- Al$_{28}$C$_{21}$P (space group No. 146), no spin: r2SCAN volumetric mass density 3.02 g/cc, energy of cohesion 5.34 eV/atom, total density of states (TDOS) at E$_F$ 0.175 per eV per atom
- SnIn$_2$ZnO$_6$ (space group No. 146): HSE06 n-type Fermi surface complexity factor N$_v$*K* from HSE06 1, HSE06 electron effective mass along the lightest direction 0.23 m_0, effective mass m* of electrons along the axis of largest mass from the HSE06 hybrid functional 0.23 m_0, assured N$_v$*K* for electrons (HSE06) 1, assured electron DOS mass m$_{de}$ calculated with the HSE06 hybrid functional 0.22 m_0, HSE06 minimum same-k energy spacing from the lowest conduction band to the next near the conduction band minimum (up to 5 eV) 4.26 eV
- GaInMg$_3$O$_6$ (space group No. 160): HSEsol formation energy per atom -2.4 eV/atom
- Mg3Al4Mo(HPO4)4(PO4)4·8H2O (space group P1), (111) surface: r2SCAN (remark: perhaps lowered by a distortion) γ$_{surf}$ 0.8 J m-2
- HfK$_2$Se$_3$(131) slab (space group No. 12): r²SCAN+rVV10 γ$_{surf}$ 0.3 J m-2
- CrTa$_2$B$_2$(301) slab (space group No. 127), no spin: r2SCAN γ$_{surf}$ 3.9 J m-2
- rhombohedral BiAlO3 (space group R3c), Sb on Al's site: the study of a defect (r²SCAN, against HSE06's band edges, with one trapped carrier's self-interaction removed) defect formation energy for a midgap Fermi level, minimized over the allowed atomic chemical potentials 0.04 eV
- Mg$_4$TeSe$_3$ (space group No. 31): HSEsol calculated minimum direct energy gap 3.38 eV, volumetric mass density 3.48 g/cc, energy above the convex hull of competing phases 26 meV/atom
- RhAg$_{16}$Y$_{15}$Se$_{32}$ (space group No. 1): HSE06 formation energy per atom -1.3 eV/atom
- Nb$_2$Ti$_2$SiC$_3$(10-10) slab (space group No. 194): r2SCAN γ$_{surf}$ 2.1 J m-2
- VIn$_2$O$_5$ (space group No. 62): r2SCAN cell volume per atom 12 Å³/atom [measured: volume 11.62 Å³/atom (diffraction)]
- Al$_2$GaMn (space group No. 139): r2SCAN maximum on-site magnetic moment 3.19 μB, μ$_{0M}$ 0.00 T, Fermi-level spin polarization magnitude 0.00 %, energy gain of the FM state over the most stable alternative spin configuration -95 meV per magnetic atom
- Sn$_2$Mg$_2$As$_3$P(100) slab (space group No. 5): the study of adsorption in HSE06 (starting from r²SCAN+rVV10's structures) E$_{ads}$ of CO (HSE06) -0.29 eV
- hcp Cd(10-12) slab (space group No. 194): r²SCAN+rVV10 (remark: perhaps lowered by a distortion) γ$_{surf}$ 0.7 J m-2 [measured: Cd (phase not stated): mean surface energy 0.67 J/m² (573 K)]
- MgHf4N5 (space group I4/m): r2SCAN volumetric mass density 11.86 g/cc, energy above the convex hull of competing phases 17 meV/atom, energy of cohesion 6.99 eV/atom, total density of states (TDOS) at E$_F$ 0.19 per eV per atom
- Ga$_2$SrSe$_4$ (space group No. 66): r2SCAN formation energy per atom -1.2 eV/atom